Experimentally, PrNi (Cmcm) has a = 3.831, b = 10.543, c = 4.369 Å (diffraction, on the paper's own axes). Within DFT-PBE, CrB-type PrNi is found to have a lattice constant a of 3.880 Å, a lattice constant b of 10.713 Å and a unit-cell edge length c of 4.337 Å.
In the lab, PbFe12O19 (P63/mmc) shows a volume of 10.44 Å³/atom (diffraction). Within DFT-r2SCAN, lead hexaferrite (PbFe₁₂O₁₉) is found to have a mean atomic volume of 10.7 Å³/atom.
In experiments on Mg2Ge (Fm-3m), the band gap is 0.54 eV (antifluorite, 298 K). Within r2SCAN0, antifluorite Mg2Ge (Fm-3m) (on the r2SCAN structure) is found to have a calculated VBM–CBM gap of 1.28 eV.
As measured, CdGeP2 (I-42d) has a band gap of 1.72 eV (chalcopyrite, 300 K, direct, undoped). chalcopyrite CdGeP2 (I-42d) was studied in r2SCAN0, where its calculated minimum direct energy gap equals 2.64 eV.
rhombohedral Sc₃CrO₆ (R3̄) was studied in HSE06+D3 (remark: without LO-TO splitting), where its ω_max(Γ) equals 728 cm⁻¹.
Within r2SCAN+U, NaVSi₂O₆ pyroxene is found to have a formation energy of -2.88 eV/atom.
Within HSE06, corrected for spin-orbit coupling, half-Heusler TiCoSn is found to have a formation energy of -0.24 eV/atom.
Pb4FeSb6S14 (P21/c) was studied in rVV10, where its total magnetic moment per atom equals 0.00 μB/atom.
Within revPBE+D3, delta-MoN (P6₃mc) is found to have an elastic stiffness coefficient c33 of 786 GPa, an elastic stiffness coefficient c44 of 296 GPa and an elastic stiffness coefficient c66 of 185 GPa.
Within LAK, rhombohedral PrAlO₃ (R3̄c) is found to have an isotropic modulus of rigidity of 133 GPa, an isotropic modulus of elasticity E of 326 GPa, an effective isotropic Poisson ratio of 0.230, an elastic stiffness coefficient c11 of 386 GPa, an elastic stiffness coefficient c12 of 123 GPa and an elastic stiffness coefficient c13 of 91.4 GPa.
Experiment gives Mn3Sn (P63/mmc) an ordered moment of 3 μB (hexagonal, AB-stacked breathing kagome, for Mn, neutron diffraction). Mn3Sn (P63/mmc) was studied in SCAN, where its site-resolved spin magnetic moment of Mn equals 3.90 Bohr magnetons.
cubic PrRu₄P₁₂ (Im3̄) was studied in AM05 (remark: 4f moments left out), where its total magnetic moment per atom equals 0.00 μB/atom.
EuZn2P2 (P-3m1) was studied in revPBE, where its longitudinal wave velocity v_l equals 4.52 km/s, its shear-wave speed equals 2.69 km/s and its Debye temperature θ_D equals 323 K.
Within RPBE, GdPdBi (F-43m) is found to have a bulk modulus B_0 of 67 GPa.
Experiment gives EuS (Fm-3m) a bulk modulus of 60 GPa. rock-salt EuS was studied in HSEsol, where its bulk modulus B_0 equals 55 GPa.
In experiments on RbF (Fm-3m), the band gap is 10.3 eV. B1 RbF (r²SCAN-relaxed geometry) was studied in r2SCAN with spin-orbit coupling, where its calculated VBM–CBM gap equals 6.37 eV.
In the lab, WCl6 (R-3) shows a = 6.088, c = 16.68 Å (α). α-WCl₆ was studied in vdW-DF-cx, where its lattice constant a equals 6.128 Å and its unit-cell edge length c equals 16.857 Å.
Measurements on Rb4Ge(P2Se6)2 (Pca21) find a = 14.188, b = 7.357, c = 24.291 Å (293 K, diffraction, on the paper's own axes). Within DFT (LDA), orthorhombic Rb₄Ge(P₂Se₆)₂ (Pca2₁) is found to have a lattice constant a of 13.877 Å, a lattice constant b of 7.002 Å and a unit-cell edge length c of 23.695 Å.
In the lab, GdB6 (Pm-3m) shows an ordered moment of 6.9 μB (for Gd, neutron diffraction). cubic GdB₆ (Pm3̄m) was studied in r2SCANh, where its site-resolved spin magnetic moment of Gd equals 7.06 Bohr magnetons.
When Cr2AlC (P63/mmc) is measured, a = 2.86, c = 12.82 Å (H phase). Cr2AlC MAX phase (P63/mmc) was studied in BLYP, where its lattice constant a equals 2.895 Å and its unit-cell edge length c equals 12.763 Å.
Within DFT-r2SCAN, Fe2P-type Pd₂Ge is found to have a formation energy of -0.53 eV/atom.
In experiments on Cr5B3 (I4/mcm), the volume is 9.91 Å³/atom (diffraction). tetragonal Cr₅B₃ (I4/mcm) was studied in HSE06+D3, where its mean atomic volume equals 9.0 Å³/atom.
orthorhombic BaMnF₄ (Cmc2₁) was studied in rVV10, where its bulk modulus B_0 equals 55 GPa.
Within vdW-DF-cx, spinel CdSc₂S₄ is found to have a formation energy of -1.64 eV/atom.
In experiments on CuSCN (Pbca), the volume is 16.53 Å³/atom (diffraction). orthorhombic α-CuSCN was studied in BEEF-vdW, where its mean atomic volume equals 17.4 Å³/atom.
Experiment gives SrSe (Fm-3m) a formation enthalpy of -385.8 kJ/mol (298 K). Within vdW-DF-cx, B1 SrSe is found to have a formation energy of -2.13 eV/atom.
In experiments on BaCO3 (Pnma), a = 6.434, b = 5.316, c = 8.906 Å (diffraction, on the paper's own axes). witherite (BaCO3) (Pnma) was studied in B3LYP, where its lattice constant a equals 6.626 Å, its lattice constant b equals 5.361 Å and its unit-cell edge length c equals 8.985 Å.
Experiment gives BeO (P63mc) a volume of 6.90 Å³/atom (diffraction). wurtzite BeO (P6₃mc) was studied in revPBE, where its mean atomic volume equals 7.2 Å³/atom.
monoclinic AlBr₃ (P2₁/c) was studied in DFT-PBEsol (remark: it relaxed far from the starting structure), where its lattice constant a equals 7.265 Å, its lattice constant b equals 10.249 Å and its angle between the a and c axes equals 94.15 degrees.
Measurements on Ni2P (P-62m) find a = 5.861 Å (Ni2P type, 298 K, powder XRD). Within r2SCAN+D3, Ni2P (P-62m) is found to have a lattice constant a of 5.782 Å and a unit-cell edge length c of 3.327 Å.
rhombohedral Tl₃AsSe₃ (R3m) was studied in r2SCAN+rVV10, where its bulk modulus B_0 equals 25 GPa.
Measurements on WB4 (hexagonal hP10, P63/mmc) find a bulk modulus of 262.5 GPa (single crystal, 295 K, single-crystal X-ray diffraction under pressure to 54 GPa). hexagonal WB₄ (P6₃/mmc) was studied in PET-OMat, Reuss's bound at 300 K, on a structure that the potential relaxed and DFT didn't, where its bulk modulus B_0 equals 262 GPa.